{"compound": "SiSn", "space_group": "#186", "method": "MS2", "average electron effective mass [m_0]": 0.14}
{"compound": "Pb2ZrTiO6", "space_group": "I4mm", "method": "GGA-PBE", "theoretical direct band gap [eV]": 2.802}
{"compound": "SnGeSiN4", "space_group": "#6", "system": "-1% isotropic strain within the (001) plane", "method": "GGA-PBE", "average electron effective mass [m_0]": 0.27}
{"compound": "Co3Sn2S2", "space_group": "#166", "system": "+1% isotropic strain within the (0001) plane", "method": "TASK", "max. atomic spin moment ms [Bohr magnetons]": 1.304, "experimental value": "unstrained Co3Sn2S2 (rhombohedral shandite, R-3m): ordered moment 0.28 μB (single crystal, for Co, 8 K, elastic neutron scattering)"}
{"compound": "3C-SiC", "space_group": "F-43m", "system": "+1.5% uniaxial strain along [110]", "method": "r²SCAN", "orientationally averaged effective hole mass (harmonic average) [m_0]": 0.458, "experimental value": "unstrained SiC (3C, F-43m): hole mass 0.45 m_e"}
{"compound": "MnPtAl4", "space_group": "#97", "system": "lattice fixed to that of MnCuAl4", "method": "optB88-vdW", "magnetization M [Bohr magnetons per atom]": 0.24}
{"compound": "Ta2WCN2", "space_group": "#6", "system": "+2.4% isotropic strain within the (010) plane", "method": "DFT-LDA", "theoretical band gap [eV]": 0.00}
{"compound": "Li2HCl", "space_group": "#166", "system": "uniaxial strain ∥ [1-100]: +2%", "method": "GGA-PBEsol", "total energy per atom referenced to zero strain [meV atom⁻¹]": 0.708, "tension-positive uniaxial stress [GPa]": 0.855}
{"compound": "Sc2GaAlO6", "space_group": "#8", "method": "GGA-PBEsol", "average electron effective mass [m_0]": 0.48}
{"compound": "Ti2NbTaSi8", "space_group": "#25", "method": "PET-OMat-S (machine-learned potential)", "isotropic shear modulus μ (Hill approximation) [GPa]": 81.45, "Young's modulus (Voigt–Reuss–Hill average) [GPa]": 205.4, "Voigt-Reuss-Hill Poisson ratio ν_VRH": 0.261, "longitudinal sound velocity vl (polycrystalline) [km s⁻¹]": 6.715, "transverse sound velocity vt of the polycrystalline aggregate [km s⁻¹]": 3.820, "Debye temperature from elastic constants [K]": 515.7}
{"compound": "nickel sulphate (NiSO4)", "space_group": "#63", "method": "HSE", "max. atomic spin moment ms [Bohr magnetons]": 1.767, "experimental value": "ordered moment 2.1 μB (orthorhombic, for Ni, 4.2 K)"}
{"compound": "In2GaNAs2", "space_group": "#156", "method": "GGA-PBE", "atomic volume [A^3/atom]": 22.8}
{"compound": "Sn2GeSi5", "space_group": "#111", "method": "SevenNet-0 (machine-learned potential)", "C44 [GPa]": 30.09, "Voigt-Reuss-Hill Poisson ratio ν_VRH": 0.320, "Vickers hardness HV from an empirical formula [GPa]": 4.032, "longitudinal sound velocity vl (polycrystalline) [km s⁻¹]": 5.068, "transverse sound velocity vt of the polycrystalline aggregate [km s⁻¹]": 2.607, "Debye temperature from elastic constants [K]": 302.2}
{"compound": "In2GaAlO6", "space_group": "#187", "system": "-3% isotropic strain within the (0001) plane", "method": "MACE-MPA-0 (machine-learned potential)", "atomic volume [A^3/atom]": 11.2}
{"compound": "In3GaSe2S2", "space_group": "P3m1", "method": "DFT-LDA", "atomic volume [A^3/atom]": 25.4}
{"compound": "titanium(IV) sulfide (TiS2)", "space_group": "#194", "system": "uniaxial strain ∥ [0001]: -0.5%", "method": "DFT-LDA", "theoretical band gap [eV]": 0.00, "experimental value": "TiS2 (P-3m1): band gap 0.3 eV (give or take 0.1, an indirect gap, at an unstated temperature, by angle-resolved photoemission, on a nearly stoichiometric sample)"}
{"compound": "cesium hexabromoselenate(IV) (Cs2SeBr6)", "space_group": "#225", "system": "uniaxial strain ∥ [111]: +2.4%", "method": "GGA-PBEsol", "static dielectric constant": 8.2}
{"compound": "TiCoBi", "space_group": "#216", "method": "MACE-MPA-0 (machine-learned potential)", "longitudinal sound velocity vl (polycrystalline) [km s⁻¹]": 4.878, "transverse sound velocity vt of the polycrystalline aggregate [km s⁻¹]": 2.480, "Debye temperature from elastic constants [K]": 314.7}
{"compound": "Hf3SnO8", "space_group": "#71", "method": "GGA-PBEsol", "theoretical direct band gap [eV]": 2.676}
{"compound": "InAl2N3", "space_group": "#8", "method": "PET-OMat-S (machine-learned potential)", "atomic volume [A^3/atom]": 12.3}
{"compound": "HfGeSi4N8", "space_group": "#6", "system": "-1.2% isotropic strain within the (001) plane", "method": "SevenNet-l3i5 (machine-learned potential)", "atomic volume [A^3/atom]": 11.8}
{"compound": "Ni3C", "space_group": "R-3c", "method": "GGA-PBE", "theoretical band gap [eV]": 0.00}
{"compound": "BiVN2F2", "space_group": "#65", "method": "MACE-MPA-0 (machine-learned potential)", "atomic volume [A^3/atom]": 14.6}
{"compound": "SnReS4", "space_group": "#187", "method": "DFT-LDA", "formation energy per atom [eV/atom]": -0.30}